Simulation summary

When Co2Cu3 (R-3m) is calculated with r2SCAN meta-GGA, the shear elastic modulus is 73 GPa and the Young's modulus of elasticity is 194 GPa.

When Fe3TaSe5 (P-1) is calculated with r2SCAN+rVV10, the cell volume per atom is 21.5 Å³ per atom.

When ZrAuGa (F$\bar{4}$3m, cubic) is calculated with r2SCAN meta-GGA, the theoretical density is 9.67 g/cc, the decomposition energy ΔE$_{d}$ (compound minus competing phases) is 31 meV per atom and the atomization energy per atom is 4.63 eV atom⁻¹.

When ErCrCoSi$_{2}$(311) surface (Cmme, orthorhombic) is calculated with r2SCAN meta-GGA, the surface formation energy is 1.63 J m-2.

When RbF(010) surface (Cmcm, orthorhombic) is calculated with r2SCAN meta-GGA, the surface formation energy is 0.25 J m-2.

We ran r2SCAN+DMFT at 600 K with a fixed double counting on CrMnAlC (Pmma, orthorhombic) (double counting: fixed, bands: r2scan, kelvin: 600) and found that its magnetic-ion PDOS normalized to the total DOS at the poorer DMFT gap edge (0 when the gap is absent or determined by a wide band) is 0.00 %.

We ran r2SCAN+rVV10 on ZnBe$_{2}$Te$_{3}$ (P6$_{3}$/mmc, hexagonal) and found that its theoretical density is 4.76 g/cc, its decomposition energy ΔE$_{d}$ (compound minus competing phases) is 231 meV per atom and its atomization energy per atom is 3.08 eV atom⁻¹.

When cubic GeV$_{4}$S$_{8}$ is calculated with r2SCAN meta-GGA, the bulk modulus B$_{0}$ is 64 GPa. In the lab, it shows a bulk modulus of 105 GPa (give or take 4, at room temperature, by x-ray diffraction under pressure, on a powder).

We ran HSE06 hybrid DFT on orthorhombic ZnGeN2 (Pna21) and found that its theoretical min. direct gap is 3.28 eV and its theoretical density is 6.06 g/cc. As measured, it has a band gap of 3.3 eV (orthorhombic).

We ran r2SCAN meta-GGA on ZrFeSn$_{2}$ (P$\bar{4}$m2, tetragonal) and found that its cell volume per atom is 20.3 Å³ per atom.

When rock-salt SnTe (Fm$\bar{3}$m, cubic) is calculated with r2SCAN+rVV10, the cell volume per atom is 31.7 Å³ per atom. In experiments on it, the volume is 31.55 Å³/atom (diffraction).

We ran r2SCAN+rVV10 on hexagonal BaZrSe$_{3}$ (P6$_{3}$/mmc, hexagonal) and found that its magnetic moment is 0.00 μB per atom.

We ran r2SCAN meta-GGA on Ba$_{2}$SnMo$_{2}$N$_{4}$ (Immm, orthorhombic) and found that its magnetic moment is 0.00 μB per atom.

When Ti$_{6}$CN$_{3}$(10$\bar{1}$) surface (P2$_{1}$/m, monoclinic) is calculated with r2SCAN meta-GGA, the surface formation energy is 2.17 J m-2.

We ran r2SCAN+rVV10 on Sn$_{2}$NbTe$_{6}$ (P1, triclinic) and found that its cell volume per atom is 30.9 Å³ per atom.

We ran r2SCAN+U on MnFeO$_{3}$ (Cc, monoclinic) and found that its cell volume per atom is 10.2 Å³ per atom.

When WCuSi$_{2}$ (C2/m, monoclinic) is calculated with r2SCAN meta-GGA, the ΔH$_{f}$ is -0.20 eV atom⁻¹.

We ran r2SCAN+rVV10 on Mg$_{2}$Sc$_{2}$Te$_{5}$ (C2/m, monoclinic) and found that its theoretical density is 5.05 g/cc, its decomposition energy ΔE$_{d}$ (compound minus competing phases) is 44 meV per atom and its atomization energy per atom is 3.95 eV atom⁻¹.

When V$_{4}$Si (R32, rhombohedral) is calculated with r2SCAN meta-GGA, the density of states at the Fermi level is 1.24 per eV per atom.

We ran HSE06 hybrid DFT on Li3Sb (Fm-3m) and found that its theoretical min. direct gap is 3.03 eV. Experiment gives Li3Sb (Fm-3m) a smallest direct gap of 3.1 eV (film, optical).

When FeNiB (Fmmm, orthorhombic) is calculated with r2SCAN meta-GGA, the shear elastic modulus is 130 GPa and the Young's modulus of elasticity is 334 GPa.

We ran r2SCAN with spin-orbit coupling in second variation on Co$_{3}$Ir$_{4}$Sb (P4/mmm, tetragonal) and found that its orbital contribution μ$_{L}$ to the moment of the most magnetic atom in r²SCAN is 0.052 Bohr magnetons.

We ran r2SCAN+rVV10 on CoFeSe$_{3}$ (Pmn2$_{1}$, orthorhombic) and found that its theoretical band gap is 0.00 eV.

We ran DFT (PBEsol) on VRh$_{2}$Be (Fm$\bar{3}$m, cubic) and found that its bulk modulus B$_{0}$ is 244 GPa.

We ran r2SCAN meta-GGA on MgCo$_{4}$Ni$_{8}$Zn$_{3}$ (Pm$\bar{3}$m, cubic) and found that its ΔH$_{f}$ is -0.02 eV atom⁻¹.

We ran r2SCAN+U on NiGeWO$_{6}$ (P4$_{2}$nm, tetragonal) and found that its cell volume per atom is 10.3 Å³ per atom.

We ran r2SCAN meta-GGA on SrInO2(NO2) (P-1) and found that its theoretical density is 4.85 g/cc, its decomposition energy ΔE$_{d}$ (compound minus competing phases) is 80 meV per atom and its atomization energy per atom is 4.57 eV atom⁻¹.

When Er(OH)Se (C2/m, monoclinic) is calculated with r2SCAN+rVV10 (remark: 4f levels left out), the theoretical band gap is 2.90 eV.

When NiAs$_{2}$O$_{6}$ (P4$_{2}$/mnm, tetragonal) is calculated with r2SCAN+U, the maximum local magnetic moment is 1.68 Bohr magnetons, the magnetization is 0.00 T and the FM stabilisation energy against the most favourable competing order is -9 meV per magnetic atom. In the lab, NiAs2O6 (P-31m) shows an ordered moment of 2.11 μB (for Ni).

We ran r2SCAN meta-GGA on CoVWN$_{4}$ (P$\bar{4}$m2, tetragonal) and found that its maximum local magnetic moment is 2.24 Bohr magnetons, its magnetization is 0.00 T, its magnitude of the spin polarization at the Fermi level is 0.00 % and its FM stabilisation energy against the most favourable competing order is -10 meV per magnetic atom.

When Zn2CoF6 (Cmmm) is calculated with r2SCAN+U, the ΔH$_{f}$ is -2.52 eV atom⁻¹.

When CuNiHfO$_{4}$ (Pc, monoclinic) is calculated with r2SCAN+U, the magnetic moment is 0.00 μB per atom.